[GFN1-xTB (tight binding)] B₂PN, two-dimensional structure: maximum zone-centre phonon frequency ω_max of the modelled cell = 1177 cm⁻¹
[PET-MAD-S 1.6 (machine-learned potential)] CaF2 (Fm-3m), (111) surface, 15.9 Å film: surface energy = 0.50 J/m^2; vs observed: surface energy = 0.45 J/m² (single crystal, (111) face, low temperature, cleavage)
[WC] GeBi₂Te₄, Br_Te defect (next to 6 Bi) in a sheet, 25% Br-doped, at an in-plane biaxial strain of +3%: computed electronic gap between occupied and empty levels = 0.000 eV
[PBE] 2H-AlP, Hᵢ⁰ defect, 36-atom host supercell, P-rich regime (remark: doubtful: it includes the strain energy of another functional's geometry): ΔE_f = 2.23 eV
[PBEsol] PdTeSe (P3m1), (11-20) surface, 5.8 Å film: surface energy = 0.73 J/m^2
[PBE+D3(BJ)] hexagonal GaTe (P63/mmc), sheet, 4 layers: computed minimum direct band gap = 0.922 eV; vs observed: GaTe (P63/mmc): smallest direct gap = 1.45 eV (film, optical transmission)
[PBEsol] ScInAl2S6 (R3), Hg substituting for Al (site 2 of 2), 12.5% Hg (remark: doubtful): net magnetic moment of the simulation cell (spin only) = 0.207 μB, highest spin magnetic moment among all atomic sites = 0.017 μB
[rev-vdW-DF2] tetragonal lead tin oxide (PbSnO₂) (#99), two-dimensional structure, 3-layer-thick film (remark: doubtful): conduction band minimum below the vacuum level = 5.55 eV
[HSE06] monoclinic scandium aluminum oxide (ScAl₃O₆) (#8), V_O⁰ defect (next to 2 Al and 1 Sc), 30-atom supercell: computed electronic gap between occupied and empty levels = 2.810 eV
[PBE] trigonal magnesium zinc selenide (MgZnSe₂) (#156), V_Zn⁰ defect, 36-atom supercell: average displacement of first-nearest-neighbor atoms away from the defect site = 0.059 Å, maximum displacement of a host atom from its unrelaxed position = 0.185 Å
[r²SCAN] simple cubic Ge (Pm-3m): computed E_g = 0.00 eV
[r2SCAN+D3(BJ)] orthorhombic tantalum tungsten molybdenum sulfide (Ta₂WMoS₈) (#25), V_S⁰ defect (next to 1 Mo and 2 Ta), 24-atom supercell: average displacement of first-nearest-neighbor atoms away from the defect site = -0.085 Å, maximum displacement of a host atom from its unrelaxed position = 0.105 Å
[PBE] (112̄0) trigonal Cd₂MgSeTe₂ surface (#156), 6.8 Å thick layer: avg. NN distance r_NN = 2.690 Å, slab thickness between the outermost nuclei = 5.103 Å, minimum interatomic distance = 2.523 Å
[PBE+D3(BJ)] Janus SnSSe (P3m1), sheet, 2 layers (remark: doubtful): valence band maximum below the vacuum level = 5.85 eV
[SevenNet-l3i5 (machine-learned potential)] monoclinic Si₂CGe (#8), V_Ge⁰ defect (site 3 of 3), supercell size: 36 atoms, reference: pure elements (remark: doubtful: it relaxed to a cell whose proportions differ from the given one's by over 8%): ΔE_f = 0.75 eV
[PBEsol] γ-CuTi-type ZrAg, Pd_Ag defect, 1 of 16 replaced: DOS within ~0.4 eV of E_F = 0.544 states/eV per atom
[PBE+D3(BJ)] chalcopyrite GaAlP₂, V_Al⁰ defect, supercell size: 32 atoms, reference: pure elements (remark: doubtful: it includes the strain energy of another functional's geometry): ΔE_f = 4.75 eV
[CHGNet 0.3.0 (machine-learned potential)] (112̄0) hexagonal intermetallic AlCo surface (#187), 6.8 Å thick layer: surface energy = 1.69 J/m^2
[r²SCAN] FeB-type TiB, W_Ti defect, 1 of 16 replaced: DOS within ~0.4 eV of E_F = 0.450 states/eV per atom
[PBE+D3(BJ)] zinc-blende BP (F-43m), neutral P vacancy, 54-atom cell, P-rich (remark: doubtful: it includes the strain energy of another functional's geometry): ΔE_f = 5.86 eV
[PET-OMAD-S (machine-learned potential)] trigonal lithium calcium aluminum fluoride (LiCaAlF₆) (#149), (112̄0)-oriented surface, 5.0 Å thick layer: surface energy = 0.70 J/m^2
[PET-MAD-S 1.6 (machine-learned potential)] tetragonal GeSi₅ (#119), V_Si⁰ defect (site 3 of 3), 30-atom host supercell, Ge-rich regime: ΔE_f = 3.64 eV
[r²SCAN] monoclinic SnC₂Si₅ (#8): DOS within ~0.4 eV of E_F = 0.230 states/eV per atom, maximum zone-centre phonon frequency ω_max of the modelled cell = 830.4 cm⁻¹
[r²SCAN] (0001) β-Si₃N₄ surface (#176), 7.3 Å thick layer: valence band maximum below the vacuum level = 6.00 eV